Calculated properties

[DFT (PBE)] beta-tin Ge: cell volume per atom = 19.3 Å^3/atom; vs measured: Ge (Fd-3m): volume = 22.63 Å³/atom (298 K, diffraction)